Calculated properties

Pb3S2Se (I4/mmm), (110)-oriented surface, 6.0 Å film | MACE-MPA-0 (machine-learned potential) | γ_surf: 0.10 J/m2
CrFeO3 (R32), neutral chromium vacancy defect (Vac_{Cr}), 40-atom cell | PBEsol | net spin magnetisation per cell: 0.002 Bohr magnetons | maximum site-projected spin moment: 3.559 Bohr magnetons
rhombohedral BiAlO3, cadmium dopant on an aluminum site (Cd_{Al}), 1 in 8 | PBE | net spin magnetisation per cell: 1 Bohr magnetons | maximum site-projected spin moment: 0.204 Bohr magnetons
hexagonal ZnTe (P63mc) | HSE06@PBE | theoretical VBM–CBM gap: 2.23 eV [experiment: ZnTe (P63mc): band gap 2.3 eV (nanostructure, micro-photoluminescence of single nanowires at room temperature)]
Y2O3 (R-3c), (0001)-oriented surface, 7.5 Å film | PET-OMat-S (machine-learned potential) | γ_surf: 1.30 J/m2 [experiment: Y2O3 (cubic, Ia-3): mean surface energy 1.66 J/m² (surface enthalpy)]
NaCuO2 (C2/m), (010) surface, 4.2 Å film | PBE | electron affinity χ: 4.71 eV
CdCl2 (R-3m) | r²SCAN+D3(BJ) (remark: doubtful) | directionally averaged hole effective mass (harmonic mean): 1.324 m₀
LaAuSb2 (P4/nmm), (100)-oriented surface, 4.4 Å film | PBEsol (remark: doubtful) | mean density of states in a window of roughly ±0.2 eV centred on E_F: 0.405 states/eV per atom